Computed values

Compound & Symmetry & Case & measured & Theory & Remark & Result \\
\hline
Mn2BiCl & P3m1 & at 6 GPa & - & DFT (r2SCAN) & - & largest spin moment on one atom 3.938 μB \\
t-Te & - & - & shear modulus = 15.5 GPa (trigonal, polycrystal, 293 K), Young's modulus = 40 GPa (hexagonal), C11 = 33 GPa (single crystal), C12 = 8.45 GPa (single crystal), C13 = 25 GPa (trigonal, single crystal), C33 = 72 GPa & DFT-PBEsol & - & shear modulus (Hill average) 24.17 GPa; Young's modulus (Hill average) 59.65 GPa; elastic constant C11 55.21 GPa; elastic constant C12 13.21 GPa; elastic constant C13 34.34 GPa; elastic constant C33 90.44 GPa \\
SiC & P$\bar{6}$m2 & - & SiC (6H + 15R): density = 3.22 g/cm³ (ceramic, hot-pressed, Archimedes water immersion) & DFT (LDA) & - & density 3.756 g/cm³; mean distance to the nearest neighbour 2.074 Å; lattice constant a 2.835 Å; lattice constant c 2.546 Å; shortest distance from Si to another atom 2.074 Å \\
MnSi2O5 & C2/c & - & - & PBE+U & - & volume 10.1 Å³/atom \\
ZrSe$_{2}$ & - & 2D form, using the ZrS$_{2}$ cell parameters & - & optB88-vdW & - & ionization potential 5.50 eV \\
AgBSi & P63/mmc & at 2.5 GPa & - & DFT (LDA) & - & density of states within about 0.2 eV of the Fermi level 0.148 states/eV per atom \\
Y$_{2}$O$_{3}$ & R$\bar{3}$c & - & Y2O3 (Ia-3): band gap = 5.6 eV (approximate value) & PBE0@PBE & - & calculated band gap 6.90 eV \\
MgNi$_{6}$O$_{8}$ & P$\bar{1}$ & - & - & PBE+U & - & formation energy -1.10 eV/atom \\
KMgLaMoO$_{6}$ & F$\bar{4}$3m & - & - & DFT-PBE & doubtful & hole mass (harmonic mean over directions) 1.528 m_e \\
theta-Al$_{2}$O$_{3}$ & C2/m & (001) biaxial strain, ε$_{∥}$ = -4.5%, ε$_{⊥}$ = 0 & - & DFT (LDA) & - & electron effective mass 0.49 m_e \\
Pb6SnS7 & R-3 & - & - & PET-OMAD-S (machine-learned potential) & - & formation energy -0.54 eV/atom \\
Pb$_{2}$ZrTiO$_{6}$ & Fm$\bar{3}$m & - & - & DFT (LDA) & doubtful: it includes the strain energy of another functional's geometry & formation energy -2.67 eV/atom \\
NbMo$_{3}$S$_{7}$Se & P3m1 & - & - & rSCAN & doubtful & density of states within about 0.4 eV of the Fermi level 0.184 states/eV per atom \\
SiSe2 & Ibam & -0.75% biaxial strain in the (100) plane & unstrained SiSe2 (Ibam): volume = 28.25 Å³/atom (diffraction) & DFT (LDA) & - & volume 26.1 Å³/atom \\
AlTaS$_{4}$ & Cmmm & uniaxially strained by +2% along [100], zero transverse strain & - & revPBE & - & density of states within about 0.2 eV of the Fermi level 0.163 states/eV per atom \\
Pb2SSe & R-3m & - & - & PET-OMat-S (machine-learned potential) & without LO-TO splitting & highest zone-center phonon 182 cm-1 \\
NiSc & Pm$\bar{3}$m & under biaxial strain of -1.5% in the (001) plane & - & MS2 & doubtful: the k-mesh, or the interpolation on it, may be too coarse & density of states within about 0.2 eV of the Fermi level 0.640 states/eV per atom \\
beta-HgS & - & using the CdS cell parameters & HgS (F-43m): highest zone-centre phonon = 177 cm⁻¹ (film, optical spectra) & LAK & without LO-TO splitting & highest zone-center phonon 150 cm-1 \\
In$_{6}$TeS$_{2}$Se$_{3}$ & - & 2D form, +2.4% equibiaxial in-plane strain & - & LAK & doubtful & ionization potential 6.05 eV \\
HfZrNi$_{2}$Al$_{2}$ & Amm2 & - & - & PET-OMat-S (machine-learned potential) & - & lowest optical phonon at the zone centre (negative if imaginary) -40.28 cm⁻¹ \\
In$_{3}$Ga$_{3}$N$_{4}$Sb$_{2}$ & Cm & under biaxial strain of -3% in the (100) plane & - & DFT-PBEsol & - & volume 17.1 Å³/atom \\
Li16Ta2N8O & R-3 & -1.5% biaxial strain in the (0001) plane & - & MACE-MPA-0 (machine-learned potential) & - & volume 9.7 Å³/atom \\
SnPtSSe$_{3}$ & - & 2D form & - & GLLB-SC & - & electron effective mass 0.49 m_e \\
Y$_{3}$Mn$_{3}$Ga & Cmcm & - & - & DFT-PBE & - & largest spin moment on one atom 2.260 μB \\
Ba$_{3}$TaTi$_{2}$O$_{9}$ & P4/mmm & uniaxial [110] strain of +2% & - & DFT-PBE & - & volume 13.7 Å³/atom \\
α-alane (AlH$_{3}$) & - & pressurized to 3 GPa & AlH3 (Pnnm) at ambient pressure: volume = 9.52 Å³/atom (293 K, diffraction) & WC & - & volume 7.5 Å³/atom \\
γ-CuBr & F$\bar{4}$3m & - & band gap = 2.94 eV (cubic, 300 K, direct) & B3LYP & - & calculated band gap 2.44 eV \\
W4Mo3 & Fmm2 & -1% uniaxial strain along [010] & - & PET-MAD-S 1.6 (machine-learned potential) & - & energy relative to the unstrained cell 1.460 meV/atom; uniaxial stress, positive in tension -2.932 GPa \\
defect chalcopyrite CdGa2Se4 & I-4 & - & volume = 25.28 Å³/atom (diffraction) & DFT-PBE & - & volume 27.0 Å³/atom \\
HfTiFe$_{4}$ & P$\bar{3}$m1 & - & - & DFT-PBE & - & magnetic moment 0.95 μB/atom \\
fcc Ni & - & - & Debye temperature = 450 K (low-temperature value) & DFT-PBE & - & elastic Debye temperature 494.1 K \\
BaMgC$_{2}$O$_{6}$ & R$\bar{3}$m & relaxed from the R32 structure & - & revPBE & doubtful: it includes the strain energy of another functional's geometry & energy relative to the R-3m structure 0.01 meV/atom \\